Task: estimate the LDA result for Co2PtCu [Pmmm].
Answer: net magnetization 0.9 μB/atom

Task: estimate the DD-r2SCANH result for MgZnS2 [P-4m2].
Answer: calculated minimum direct energy gap 4.560 eV

Task: estimate the LDA result for VMnFeAl [F-43m].
Answer: net magnetization 0.2 μB/atom
In experiments on VMnFeAl (F-43m), the saturation moment per atom is 0.21 μB (quaternary Heusler with Fe/Mn disorder, 3 K, isothermal magnetization).

Q: What does PET-MAD-S 1.6 (machine-learned potential) give for AgCuBi [I4/mmm]?
A: The E_f is 0.1 eV per atom.